{"compound": "HgSnSeTe", "space_group": "Ima2", "system": "at 6 GPa", "method": "DFT-PBE", "unit cell dimension a [Å]": 7.032, "lattice parameter b [Å]": 7.336, "c [Å]": 7.731, "theoretical density [g cm⁻³]": 8.758, "average nearest-neighbor distance [Å]": 2.827, "smallest first-neighbour distance of selenium [Å]": 2.716}
{"compound": "tetragonal Ga1 N6 Sc4 Y1", "space_group": "P4mm", "system": "at 9 GPa", "method": "DFT-PBEsol", "unit cell dimension a [Å]": 3.148, "c [Å]": 13.44, "theoretical density [g cm⁻³]": 5.268, "average nearest-neighbor distance [Å]": 2.141, "smallest first-neighbour distance of gallium [Å]": 2.024, "distance from gallium to the furthest atom in its first coordination sphere [Å]": 2.228}
{"compound": "monoclinic O4 Sc1 Ta1", "space_group": "P21", "system": "+3% biaxial strain in the (100) plane", "method": "DFT-PBEsol", "unit cell dimension a [Å]": 4.894, "lattice parameter b [Å]": 5.211, "c [Å]": 5.358, "theoretical density [g cm⁻³]": 7.148, "average nearest-neighbor distance [Å]": 2.024, "smallest first-neighbour distance of tantalum [Å]": 1.958}
{"compound": "Sn3Ge4Si3", "space_group": "Cm", "system": "+1% biaxial strain in the (11-20) plane", "method": "DFT-r2SCAN", "unit cell dimension a [Å]": 7.264, "lattice parameter b [Å]": 4.129, "c [Å]": 17.34, "theoretical density [g cm⁻³]": 4.713, "average nearest-neighbor distance [Å]": 2.502, "smallest first-neighbour distance of tin [Å]": 2.593}
{"compound": "hexagonal Au1 Li1 Te1", "space_group": "P63/mmc", "method": "DFT-PBEsol", "unit cell dimension a [Å]": 4.621, "theoretical density [g cm⁻³]": 8.055, "average nearest-neighbor distance [Å]": 2.860}
{"compound": "trigonal Ga1 In3 Se3 Te1", "space_group": "P3m1", "system": "-2.4% uniaxial strain along [1-100]", "method": "PBE+D3(BJ)", "unit cell dimension a [Å]": 3.978, "c [Å]": 16.72, "theoretical density [g cm⁻³]": 5.560, "average nearest-neighbor distance [Å]": 2.635, "smallest first-neighbour distance of indium [Å]": 2.619, "distance from indium to the furthest atom in its first coordination sphere [Å]": 2.801}
{"compound": "marcasite-type FeP2", "method": "DFT-PBEsol", "unit cell dimension a [Å]": 4.923, "lattice parameter b [Å]": 5.584, "c [Å]": 2.684, "theoretical density [g cm⁻³]": 5.301, "average nearest-neighbor distance [Å]": 2.215, "smallest first-neighbour distance of iron [Å]": 2.215, "lab value": "a = 4.99 Å (oP6, on the paper's own axes), density 5.12 g/cm³ (X-ray)"}
{"compound": "Ga3AlO6", "space_group": "Cm", "system": "at 12 GPa", "method": "DFT-PBEsol", "unit cell dimension a [Å]": 11.76, "lattice parameter b [Å]": 2.953, "c [Å]": 5.710, "theoretical density [g cm⁻³]": 5.737, "average nearest-neighbor distance [Å]": 1.826, "smallest first-neighbour distance of gallium [Å]": 1.807}
{"compound": "ZrTiH2", "space_group": "Pmmm", "method": "DFT-PBE", "unit cell dimension a [Å]": 3.069, "lattice parameter b [Å]": 3.148, "c [Å]": 4.799, "theoretical density [g cm⁻³]": 5.055, "average nearest-neighbor distance [Å]": 1.928, "smallest first-neighbour distance of titanium [Å]": 1.891}
{"compound": "tetragonal Er12 Fe2 In3", "space_group": "I4/mmm", "method": "DFT-PBE", "unit cell dimension a [Å]": 9.586, "c [Å]": 9.820}
{"compound": "monoclinic N4 O1 S1 Si2 Ti2", "space_group": "Cm", "method": "DFT-PBE", "unit cell dimension a [Å]": 5.336, "lattice parameter b [Å]": 9.855, "c [Å]": 5.192, "theoretical density [g cm⁻³]": 3.158, "average nearest-neighbor distance [Å]": 1.797, "cell angle beta (conventional cell) [degrees]": 99.58}
{"compound": "antiperovskite Ca3SnO", "space_group": "Pm-3m", "method": "DFT-PBE", "unit cell dimension a [Å]": 4.842, "theoretical density [g cm⁻³]": 3.729, "average nearest-neighbor distance [Å]": 2.622, "lab value": "a = 4.834 Å (diffraction)"}
{"compound": "tetragonal Ba2 Hf1 O6 Ti1", "space_group": "P4/mmm", "system": "at 8 GPa", "method": "DFT-PBE", "unit cell dimension a [Å]": 5.727, "c [Å]": 4.083, "theoretical density [g cm⁻³]": 7.402, "average nearest-neighbor distance [Å]": 2.169, "average distance from the Hf site to its 6 nearest neighbors [Å]": 2.069}
{"compound": "monoclinic Cl5 K3 Rb2", "space_group": "C2/m", "system": "-1% biaxial strain in the (001) plane", "method": "DFT-PBEsol", "unit cell dimension a [Å]": 15.93, "lattice parameter b [Å]": 5.290, "c [Å]": 6.655, "theoretical density [g cm⁻³]": 2.865, "average nearest-neighbor distance [Å]": 3.217, "smallest first-neighbour distance of rubidium [Å]": 3.269}
{"compound": "rhombohedral Co4 Gd13 Mg7", "space_group": "R3m", "method": "PBE+U", "unit cell dimension a [Å]": 9.582, "c [Å]": 23.69}
{"compound": "orthorhombic Mo3 S8 W1", "space_group": "Imm2", "system": "-0.5% biaxial strain in the (010) plane", "method": "PBE+D3(BJ)", "unit cell dimension a [Å]": 3.134, "lattice parameter b [Å]": 24.20, "c [Å]": 5.429, "theoretical density [g cm⁻³]": 5.875, "average nearest-neighbor distance [Å]": 2.397, "smallest first-neighbour distance of molybdenum [Å]": 2.396}